DFT results

ordered Ge0.5Si0.5O2 in #150, -2.4% isotropic strain within the (0001) plane
functional: PBE
calculated E_g^dir: 3.641 eV

PbSiP2 in P3m1, -0.8% biaxial strain in the (0001) plane
functional: r²SCAN+rVV10
calculated E_g^dir: 1.080 eV

Mg4PI5 in #189
functional: WC
calculated E_g^dir: 1.466 eV

SnSr2S4 in #40, -1.2% isotropic strain within the (010) plane
functional: HSE06@PBE
calculated E_g^dir: 3.615 eV

ordered Sn0.0625Si0.4375Ge0.5 in #6
functional: HSE06@PBE
remark: doubtful: the step to a band edge, which was taken from another method's bands, may not hold here
calculated E_g^dir: 0.849 eV

Ga3InSe3S in #156, +1% isotropic strain within the (0001) plane
functional: PBE+D3(BJ)
calculated E_g^dir: 0.535 eV

antifluorite Rb2S in #225
functional: rSCAN
calculated E_g^dir: 2.586 eV

ZnMgSi2O6 in #15
functional: HSE06+D3(BJ)
calculated E_g^dir: 6.182 eV

ordered CdS0.5Se0.5, free-standing 2D crystal
functional: LDA
calculated E_g^dir: 0.434 eV

HfY2GeO7 in #8, under uniaxial strain of +0.8% in the [010] direction
functional: mBJ
calculated E_g^dir: 6.721 eV

NbTaNa2O6 in #225
functional: LDA
calculated E_g^dir: 1.854 eV

MoSSe in #186
functional: HSE06@PBE
calculated E_g^dir: 2.135 eV

InScYN3 in #156, -2.4% isotropic strain within the (11-20) plane
functional: B3LYP
calculated E_g^dir: 3.637 eV

MgZn4O5 in I-4m2, -2.25% uniaxial strain along [001]
functional: PBEsol
calculated E_g^dir: 1.030 eV
expt.: Zn0.8Mg0.2O (alloy, Fm-3m): smallest direct gap = 4.73 eV (film, abstract says band gap)

In2GaAlO6 in Cm
functional: SCAN
calculated E_g^dir: 2.531 eV

TiSiO4 in #216
functional: r2SCAN
calculated E_g^dir: 4.680 eV

ordered Zr0.5Ti0.5S3, free-standing 2D crystal, +3% in-plane biaxial strain
functional: HSE06
calculated E_g^dir: 1.642 eV

TiHfSrBaO6 in #216
functional: HSE06
calculated E_g^dir: 3.983 eV

GaB5N4P2 in #38, under 1 GPa pressure
functional: RPBE+D3
remark: doubtful: the gap is so narrow that the bands may be crossed or inverted
calculated E_g^dir: 0.653 eV

YAgO2 in #166
functional: mBJ
calculated E_g^dir: 3.642 eV

MgCaNH in #109
functional: r²SCAN0
calculated E_g^dir: 3.788 eV

InAuS3 in Cc
functional: HSE06@PBE
calculated E_g^dir: 2.420 eV

rocksalt PbSe
functional: revPBE
calculated E_g^dir: 0.442 eV
expt.: smallest direct gap = 0.29 eV (rocksalt, 300 K, direct)

ordered WS1.25Se0.75 in #156
functional: GFN1-xTB (tight binding)
calculated E_g^dir: 1.429 eV

Cs2SnGeBr6 in P4/m, +0.8% biaxial strain in the (100) plane
functional: PBEsol
calculated E_g^dir: 0.227 eV
expt.: unstrained Cs2SnGeBr6 (alloy, Pm-3m): band gap = 1.9 eV (diffuse reflectance)

CdZnTe2 in P-4m2, on the lattice of HgZnTe2
functional: PBE0
calculated E_g^dir: 2.426 eV

HfO2 in P42/nmc, +0.8% biaxial strain in the (001) plane
functional: PBE0@PBE
calculated E_g^dir: 7.255 eV
expt.: unstrained HfO2 (monoclinic, P21/c): smallest direct gap = 5.61 eV (powder, 300 K, diffuse reflectance)

cinnabar (HgS) in #154, -2% isotropic strain within the (0001) plane
functional: GW (G₀W₀@PBE)
calculated E_g^dir: 1.789 eV
expt.: unstrained HgS (P3121): band gap = 2.1 eV (red form)

ordered CdS0.75Se0.25 in #156
functional: GW (G₀W₀@PBEsol)
calculated E_g^dir: 1.407 eV

AgLiSe in #129, +1% isotropic strain within the (001) plane
functional: PBE0
calculated E_g^dir: 2.522 eV

AgO4I in #121
functional: HSE06
calculated E_g^dir: 2.333 eV

Hf2BiLiO6 in #123
functional: HSE03
calculated E_g^dir: 3.596 eV